crystal  space group  case  theory  remark  result  expt.
Sn₃PtS₂Se₆  P2/m  -  HSE06+D3  -  avg. NN distance at the Sn site (6 neighbors) 2.667 angstrom  -
alpha-quartz GeO₂  P3₁21  +1.5% uniaxial strain along [1-100]  PBEsol  -  strain-induced change in total energy 0.285 meV atom⁻¹; uniaxial stress (+ tensile, − compressive) 0.652 GPa  -
Zn₂SeO  P4̄m2  -  r2SCAN  -  shear modulus (VRH average) 34.14 GPa; Young's modulus (Voigt–Reuss–Hill average) 91.58 GPa; elastic stiffness c11 164.2 GPa; elastic stiffness c12 70.26 GPa; elastic stiffness c13 79.20 GPa  -
TiNi₂Si₆  P3̄m1  -  RPA@r2SCAN  -  formation energy from the elements -0.2 eV/atom  -
In7Te  Fm-3m  +1.6% uniaxial strain along [111]  HSE06  -  strain-induced change in total energy 0.068 meV atom⁻¹; uniaxial stress (+ tensile, − compressive) 0.294 GPa  -
ordered In₀.₈Al₀.₂As₀.₂Sb₀.₈  R3m  -  r2SCAN  -  calculated band gap 0.0 eV  -
SrZrPI  R3m  -  PBEsol  -  atomic volume 26 Å3/atom  -
NaCaIrH₆  P4/nmm  -0.8% biaxial strain in the (001) plane  HSE06  -  lattice strain perpendicular to the (001) planes 0.439 %  -
ordered Nb₀.₅Ta₀.₅Ir₃  P6̄m2  -  PBEsol  -  density of electronic states g(E) within roughly 0.2 eV on either side of the Fermi level 0.366 states/eV per atom  -
TaVB₄  Pmma  -  RPA@PBEsol  doubtful: it includes the strain energy of another functional's geometry  formation energy from the elements -0.7 eV/atom  -
ordered CdSnP₀.₅Sb₁.₅  C2  -2.4% biaxial strain in the (001) plane  MACE-MPA-0+D3(BJ) (machine-learned potential)  -  strain-induced change in total energy 4.774 meV atom⁻¹; ⟨σ∥⟩ (tension positive) -0.970 GPa  -
ordered Hf₀.₂₅Ti₀.₇₅O₂  Immm  -0.8% uniaxial strain along [100]  HSE06  doubtful  conduction-band effective mass 1.00 m_e  -
BaPtGe2  R-3m  -  RPA@r2SCAN  -  formation energy from the elements -0.7 eV/atom  -
CdSe  Fm3̄m  -  r2SCAN+D3(BJ)  -  mass density 7.026 g/cm3; mean nearest-neighbour (NN) spacing 2.828 angstrom; a 5.656 angstrom; minimum nearest-neighbour distance for Cd 2.828 angstrom  CdSe (P63mc): density 5.66 g/cm³
Pb₂CdSn₂S₅  R3̄m  +0.5% biaxial strain in the (0001) plane  PET-OMat-S (machine-learned potential)  -  atomic volume 25 Å3/atom  -
SiO2  Ama2  -  r2SCAN0  -  calculated Eg^dir 8.557 eV  SiO2 (P42/mnm): optical gap 8.75 eV (single crystal, 290 K, optical absorption threshold)
K₂Te₅  C2/m  -  HSE06  -  calculated band gap 0.8 eV  -
Zn₂In₂GaGe  P1  +0.8% biaxial strain in the (001) plane  HSE06  -  calculated band gap 0.0 eV  -
ordered Sn₀.₅Ge₂.₅N₄  F4̄3m  on the lattice of SnSi5N8  DD-PBE0  -  calculated band gap 4.2 eV  -
InSnAs  I4mm  -  PET-OMat-S (machine-learned potential)  -  elastic stiffness c44 6.22 GPa; Poisson's ratio (Hill) 0.354; vL (polycrystal) 2.479 km/s; polycrystalline shear wave velocity 1.179 km/s; elastic Debye temperature θD 132.9 K  -
MgVRh₂  Fm3̄m  -  r2SCAN+SOC  -  magnetic moment per atom 0.2 μB/atom  -
ordered HfGa₀.₅Al₁.₅  R3̄m  -  HSE06  -  elastic stiffness c44 102.9 GPa; Poisson's ratio (Hill) 0.185; vL (polycrystal) 5.580 km/s; polycrystalline shear wave velocity 3.470 km/s; elastic Debye temperature θD 442.6 K  -
ordered CdAl₁.₅Ga₀.₅S₄  C2  -  PBEsol  -  conduction-band effective mass 0.25 m_e  -
Hf₆RhPb₂  P6̄2m  -  PBEsol  -  density of electronic states g(E) within roughly 0.2 eV on either side of the Fermi level 0.817 states/eV per atom  -